r²SCAN predicts that Tl8SeSBr4 (I-4) has a cell volume per atom of 33.2 Å³ per atom.
r²SCAN gives orthorhombic Cu<sub>2</sub>O<sub>3</sub> (Fdd2, #43) a cell volume per atom of 9.9 Å³ per atom.
HSE predicts that Cs4BiZnInTe3 (Pma2) has a cell volume per atom of 46.4 Å³ per atom.
r²SCAN gives triclinic Sr<sub>2</sub>Te<sub>7</sub>O<sub>16</sub> (P1, #1) a cell volume per atom of 17.4 Å³ per atom.
r2SCAN+rVV10 gives BiOCl (R-3m) a cell volume per atom of 21.2 Å³ per atom. In the lab, BiOCl (P4/nmm) shows a volume of 18.52 Å³/atom (diffraction).
r²SCAN predicts that rhombohedral Zr<sub>2</sub>H<sub>3</sub>S<sub>2</sub> (R-3m, #166) has a cell volume per atom of 13.8 Å³ per atom.
r2SCAN+rVV10 predicts that ZnInNS (P3m1) has a cell volume per atom of 17.3 Å³ per atom.
HSE gives tetragonal Ta<sub>2</sub>Os<sub>4</sub>ZnSn (P4/mmm, #123) a cell volume per atom of 15.4 Å³ per atom.